First-principles data

## Ni$_{3}$Si (space group Pm$\bar{3}$m, no. 221)
vdW-DF2 results
elastic constant C33: 242 GPa
elastic constant C44: 93.7 GPa
elastic constant C66: 93.7 GPa

## AuIn2 (space group Fm-3m)
HSE06+D3 results
lattice constant a: 6.453 Å
measured: a = 6.515 Å (fluorite type)

## ZrW2O8 (space group P213)
r2SCAN+rVV10 results
elastic constant C33: 156 GPa
elastic constant C44: 25.8 GPa
elastic constant C66: 25.8 GPa
measured: C44 = 27.4 GPa (alpha, cubic, 300 K, resonant ultrasound)

## Ag$_{4}$V$_{2}$O$_{7}$ (space group Pbca, no. 61)
DFT-HSE06 results
remark: it relaxed far from the starting structure
formation energy: -1.4 eV/atom

## CsTbCdSe$_{3}$ (space group Cmcm, no. 63), cell and ions relaxed in r2SCAN+rVV10
CAM-B3LYP results
remark: 4f levels left out
calculated band gap: 5.7 eV
measured: band gap = 2.6 eV (single crystal, (001) face)

## Ba$_{2}$SmInSe$_{5}$ (space group Cmc2$_{1}$, no. 36)
HSE06+D3 results
remark: 4f levels left out
calculated band gap: 2.0 eV

## ZrI3 (space group Pmmn)
r2SCAN+D4 results
calculated least direct gap: 0.48 eV

## dimorphite (As4S3) (space group Pnma)
HSEsol results
formation energy: -0.1 eV/atom

## Sn$_{2}$P$_{2}$Se$_{6}$ (space group P2$_{1}$/c, no. 14), cell and ions relaxed in r2SCAN+rVV10
G0W0@r2SCAN, plus r2SCAN's shift by spin-orbit coupling results
calculated least direct gap: 2.09 eV
measured: band gap = 1.73 eV (single crystal)

## CrSb2 (space group Pnnm)
vdW-DF3-opt2 results
formation energy: 0.1 eV/atom

## Mn$_{3}$Sn (space group P6$_{3}$/mmc, no. 194)
LAK results
lattice constant a: 5.944 Å
lattice constant c: 4.699 Å
measured: a = 5.674, c = 4.537 Å (Ni3Sn (D0_19) type, Sn-saturated at 475-635 C, X-ray diffraction)

## wurtzite CdS, cell and ions relaxed in r2SCAN+rVV10
r2SCAN+rVV10 with independent particles and HSE06's gap results
electronic permittivity: 5.21
measured: electronic permittivity = 5.27 (298 K)

## YNi$_{2}$B$_{2}$C (space group I4/mmm, no. 139)
DFT (LDA) results
longitudinal speed of sound: 7.10 km/s
transverse speed of sound: 3.60 km/s
Debye temperature: 547 K
measured: Debye temperature = 490 K (calorimetric, specific heat)

## spinel CdIn$_{2}$O$_{4}$ (space group Fd$\bar{3}$m, no. 227)
vdW-DF2 results
lattice constant a: 9.479 Å
measured: a = 9.165 Å (spinel)

## InSb$_{2}$Se$_{4}$Br (space group C2/m, no. 12)
DFT-r2SCAN results
lattice constant a: 21.327 Å
lattice constant b: 4.020 Å
lattice constant c: 12.341 Å
cell angle β: 119.34 degrees
measured: a = 20.772, b = 4.002, c = 11.939 Å (293 K, X-ray diffraction, on the paper's own axes)

## C15 YbAl$_{2}$
optB88-vdW results
lattice constant a: 7.854 Å
measured: a = 7.884 Å (powder XRD)